According to r2SCAN+rVV10, CaGa2S4 (R-3m) has a bulk modulus B of 40 GPa. According to phonons alone in PBEsol, at 300 K, In1 Pd1 (#221) has an electron λ_mfp(300 K) of 8.2 nm. At the r²SCAN level, Fe1 Ir2 (#71) shows a maximum local moment m_max of 3.00 μ_B, a μ_0M_s of 0.75 T, a magnitude of the spin polarisation P at the Fermi energy of 15 % and an energy by which FM order is favored over the best competing order of 45 meV per magnetic atom. According to r²SCAN, the (11-20) surface of Sr3InIrO6 (R-3c) has a γ_surf of 1.0 J/m². According to r²SCAN, C15 GdRh2 has a maximum local moment m_max of 7.13 μ_B, a μ_0M_s of 1.54 T, a magnitude of the spin polarisation P at the Fermi energy of 5 % and an energy by which FM order is favored over the best competing order of 17 meV per magnetic atom. When it is measured, the net moment is 2.33 μB/atom (roughly, by magnetic measurements). According to r²SCAN, a (1 1 2)-oriented B4 V3 surface (#71) has a workfunction of 4.7 eV. At the r²SCAN level, LiGdCl4 (I41/a) shows a bulk modulus B of 42 GPa. At the GGA-PBEsol level, a (11-20)-oriented Be2 Ni3 Si1 surface (#164) (NM calculation) shows a workfunction of 5.2 eV. At the r2SCAN+D4 level, ScBr (R-3m) shows a ΔHf of -1.3 eV/atom. According to r²SCAN, double perovskite Ba2NiWO6 has a ΔHf of -2.6 eV/atom. At the r²SCAN level, Cd2 Hg1 Mg1 Se4 (#121) shows a D_calc of 5.61 g cm⁻³, a decomposition energy (negative if stable) of 9 meV atom⁻¹ and a cohesive energy of the solid of 2.61 eV/atom. At the GGA-PBEsol level, SrHfO3 (Pnma) shows an ε_CBM − ε for the electron polaron eigenvalue ε of the polaron equations of 0.00 eV, a largest atomic displacement in the electron polaron of 0.000 Å, a stabilisation energy for electron self-trapping in the polaron-equation approach of 0.00 eV, a self-trapped hole level depth from the polaron equations of 1.79 eV, a hole-polaron maximum atomic displacement Δτ_max of 0.15 Å and a hole polaron radius r_rms of 1.97 Å. According to r²SCAN, Bi2 Mg1 Sr1 (#139) has a volume of 32 Å^3/atom. According to r2SCAN+U, Li4V7O12 (C2/m) has a G-modulus of 75 GPa and a Young's modulus E of 189 GPa. According to r²SCAN, K4BeAs2 (R-3m) has a κ_lat along the a axis at room temperature from the phonon Boltzmann equation in r2SCAN of 1.31 W/mK, a component of the lattice thermal conductivity tensor along b at room temperature (DFT-r2SCAN, BTE) of 1.31 W/mK, a lattice thermal conductivity κL in the c direction at room temperature from the phonon BTE with the r2SCAN functional of 1.08 W/mK, a MFP below which phonons contribute 50% of κ_lat at room temperature (r²SCAN, BTE) of 12.1 nm, a lattice contribution to the thermal conductivity at room temperature (directional average, single isotope per element, r2SCAN + BTE) of 1.24 W/mK and a four-phonon scattering rate of heat-carrying phonons normalized to their total rate at room temperature (Boltzmann equation, r2SCAN functional) of 13.9 %. According to r²SCAN, As2 Cu1 Mn2 O2 Sr2 (#119) has a G-modulus of 56 GPa and a Young's modulus E of 137 GPa.